Calculated properties

r²SCAN run on LuPd2Ge2 (I4/mmm) finished: electrical resistivity at 300 K = 23.8 μΩ-cm
PET-OMAD-S+D3(BJ) (machine-learned potential) run on B1 BaTe, at p = 0.5 GPa finished: average volume per atom = 39.4 Å³/atom; vs experiment: BaTe (Fm-3m) at ambient pressure: volume 42.62 Å³/atom (diffraction)